Computed values

cubic PdCs$_2$F$_6$ (Fm$\bar{3}$m, No. 225)
functional: LDA
average electron effective mass: 3.02 m0

Ag3Al4 (R3m), (11-20) surface, 7.3 Å film
functional: GGA-PBEsol
electron work function: 4.24 eV

tetragonal YOF(100) slab (P4/nmm, No. 129), 5.7 Å film
functional: HSE06@PBE
calculated band gap: 4.79 eV
measured: bulk YOF (R-3m): band gap 7.2 eV (powder)

PbPt, thin (10$\bar{1}$0)-oriented layer, about 11 Å thick, with Sn for the outermost Pb
functional: GGA-PBE
mean nearest-neighbour distance: 2.796 angstrom
height difference Δz between the highest and lowest atoms: 9.358 angstrom
distance from a substituted site to the nearest host atom in the film: 2.759 angstrom

low quartz (SiO$_2$)
functional: PBEsol+D3(BJ)
remark: doubtful: it includes the strain energy of another functional's geometry
E$_f$: -2.78 eV atom⁻¹
measured: formation enthalpy -911 kJ/mol (α quartz, 298.15 K)

tetragonal Fe$_2$Li$_2$CS (P4mm, No. 99), As$_{\mathrm{C}}$, 1 in 4
functional: LAK
remark: doubtful
density of states within about 0.4 eV of the Fermi energy: 0.352 states/eV per atom

BiTe (P-3m1), neutral Bi-on-Te antisite (site 3 of 3), 36-atom cell, Te-rich
functional: SevenNet-l3i5 (machine-learned potential)
remark: doubtful: it includes the strain energy of another functional's geometry
formation energy: 1.20 eV

rhombohedral In$_4$AuIr(11$\bar{2}$0) slab (R$\bar{3}$m, No. 166), 9.2 Å film
functional: GGA-PBE
mean nearest-neighbour distance: 2.741 angstrom
slab thickness between the outermost nuclei: 7.238 angstrom
minimum interatomic distance: 2.700 angstrom

trigonal ZrSSe (P3m1, No. 156), nanosheet, 4 layers
functional: PBE+D3(BJ)
calculated band gap: 0.45 eV
measured: bulk ZrSSe (alloy, P-3m1): band gap 1.32 eV (optical absorption)

triclinic CuC$_2$N$_2$S$_2$ (P$\bar{1}$, No. 2), nanosheet, 1 layer
functional: MACE-MPA-0 (machine-learned potential)
remark: not the ground state; doubtful: it includes the strain energy of another functional's geometry
E$_f$: 0.17 eV atom⁻¹

monoclinic SnHf$_2$S$_3$Se$_3$ (Cm, No. 8), nanosheet, 1 layer
functional: PBE+D3(BJ)
conduction band minimum below the vacuum level: 5.45 eV

PbSn$_2$GeSe$_4$, nanosheet
functional: PET-MAD-S 1.6 (machine-learned potential)
E$_f$: -0.36 eV atom⁻¹